Simulation summary

compound  space group  case  method  remark  theoretical band gap E_g [eV]  observed
Cs2HfCl6  Fm-3m  -  optB88-vdW  -  4.22  optical gap 5.6 eV (powder, photoluminescence excitation maximum of the intrinsic 375 nm emission)
HgCd2Te3  No. 6  -  LDA  -  0.00  -
Bi2Te2Se  No. 166  -  PBE+D3(BJ)  doubtful: the gap is so narrow that the bands may be crossed or inverted  0.05  band gap 0.3 eV (kawazulite, rhombohedral tetradymite-type, single crystal, 295 K, infrared reflectance with Kramers-Kronig analysis)
(010) Pt2GeSi surface  No. 11  3.7 Å film  RPBE  -  0.00  -
(11-20) PbSbAsO6 surface  No. 149  5.2 Å film  r²SCAN  -  3.22  -
AlGaIn2As2P2  No. 25  -  HSE06@PBE  -  1.16  -
(100) t-HfO2 surface  -  3.6 Å film  revPBE  -  3.99  bulk HfO2 (P21/c): band gap 5.9 eV
HgGeSe2  No. 31  -  HSE06  doubtful: the k-points may have missed a band edge, or a crossing of bands  1.01  -
body-centered cubic Li  -  -  PW91  -  0.00  band gap 0 eV (bcc, a metal, no gap)
(010) AlIn2P2Sb surface  No. 44  10.6 Å film  PBEsol  -  0.34  -
BiSbS3  No. 12  -  GW (G₀W₀@PBEsol)  -  1.43  -
GaInTe2  No. 10  -  LDA  -  0.00  -
GaIn2As3  -  slab model of the (11-20) surface, about 11 Å thick ({110} on the underlying cubic axes), with P for the outermost As  HSE06@PBE  -  1.17  -
(100) Sn4PbSe5 surface  No. 139  4.3 Å film  r²SCAN  -  1.47  -
MgCdSe2  P3m1  (11-20) surface, 6.5 Å film  HSE06@PBE  -  2.98  -
Al2TeSe  No. 160  two-dimensional structure, 1 layer  LDA  -  1.49  -